B2 CoGa by r²SCAN => maximum local moment m<sub>max</sub> 0.73 Bohr magnetons, magnetization 0.00 T, magnitude of the spin polarization at the Fermi level 0.00 %, energetic preference for ferromagnetism over the lowest-lying alternative ordering -40 meV per magnetic atom
trigonal Mn<sub>3</sub>Nb<sub>6</sub>O<sub>11</sub> (space group #164) by r2SCAN+U (remark: the magnetic order is undecided) => maximum local moment m<sub>max</sub> 4.21 Bohr magnetons, magnetization 0.00 T, energetic preference for ferromagnetism over the lowest-lying alternative ordering -29 meV per magnetic atom
K3NaFe2O8 (space group P-3m1) by r²SCAN => maximum local moment m<sub>max</sub> 1.26 Bohr magnetons, magnetization 0.00 T, energetic preference for ferromagnetism over the lowest-lying alternative ordering -3 meV per magnetic atom
cubic Fe<sub>3</sub>Sn (space group #221) by r²SCAN => maximum local moment m<sub>max</sub> 2.81 Bohr magnetons, magnetization 1.65 T, magnitude of the spin polarization at the Fermi level 14 %; vs measured: Fe3Sn (P63/mmc): ordered moment 2.2 μB (for Fe, saturation magnetisation), saturation magnetisation 1.48 T (300 K)
monoclinic RbLiFe<sub>2</sub>Si<sub>4</sub>O<sub>12</sub> (space group #5) by r2SCAN+U => maximum local moment m<sub>max</sub> 4.01 Bohr magnetons, magnetization 0.00 T, energetic preference for ferromagnetism over the lowest-lying alternative ordering -15 meV per magnetic atom
monoclinic Sr<sub>2</sub>BiRuO<sub>6</sub> (space group #12) by r²SCAN => maximum local moment m<sub>max</sub> 1.60 Bohr magnetons, magnetization 0.00 T, energetic preference for ferromagnetism over the lowest-lying alternative ordering -35 meV per magnetic atom
alpha-Cu3V2O8 (space group P-1) by r2SCAN+U => maximum local moment m<sub>max</sub> 0.72 Bohr magnetons, magnetization 0.00 T, energetic preference for ferromagnetism over the lowest-lying alternative ordering -5 meV per magnetic atom
orthorhombic Mn<sub>2</sub>FeB<sub>2</sub> (space group #65) by r²SCAN => maximum local moment m<sub>max</sub> 2.57 Bohr magnetons, magnetization 1.72 T, magnitude of the spin polarization at the Fermi level 5 %, energetic preference for ferromagnetism over the lowest-lying alternative ordering 31 meV per magnetic atom